Simulation summary

Compound, Space group, System, Functional, Remark, Result, experiment
Mo₄RuNb, Cmmm, -, r2SCAN+rVV10+SOC, -, density of states within about 0.2 eV of the Fermi level 0.814 states/eV per atom, -
ordered Cs₀.₅Na₀.₅AgSe, P3̄m1, -, DFT-r2SCAN, -, electron effective mass 0.10 m_e, -
Ga₂IrSc, Cmcm, P = 3 GPa, DFT-HSE06, -, density of states within about 0.2 eV of the Fermi level 0.456 states/eV per atom, -
alpha-Ta₂C, P3̄m1, [112̄0]–[11̄00] shear strain: +3.6%, WC, doubtful, mean Fermi velocity 3.988 10⁵ m/s, -
AuNbTi, P4/nmm, P = 4 GPa, DFT-PBEsol, -, volume 16.4 Å³/atom, -
MgGa2Se4, Fd-3m, -, r2SCAN0, -, theoretical smallest direct gap 2.466 eV, "MgGa2Se4 (defect chalcopyrite-like, tetragonal, I-4): band gap 2.96 eV (powder, 300 K, UV-Vis-NIR diffuse reflectance)"
Sr₂BaSb₂, P3̄m1, -, GLLB-SC, -, hole mass (harmonic mean over directions) 0.645 m_e, -
GaAlN2, P4/mmm, -1.5% uniaxial strain along [100], DFT-PBEsol, -, long-wavelength refractive index (mean over directions) 2.536, -
HgAsP, R3m, -, DFT-r2SCAN, -, formation energy 0.04 eV/atom, -
Fe₈Mo, I4/mmm, at the lattice parameters of MoCr₈, DFT-PBEsol, doubtful, lowest optical phonon at the zone centre (negative if imaginary) 123.8 cm⁻¹, -
MoTa₂CN₂, Pm, -, DFT-PBEsol, -, volume 11.1 Å³/atom, -
Ga₃InNAs₃, Pm, -, DFT-PBEsol, -, bulk modulus 77 GPa, -